C3H6N2O4 (P21/c): calculated and measured properties

Volume. Calculations give 8.68 Å³/atom with r²SCAN+rVV10. Experiment gives 9.26 Å³/atom (100 K, diffraction).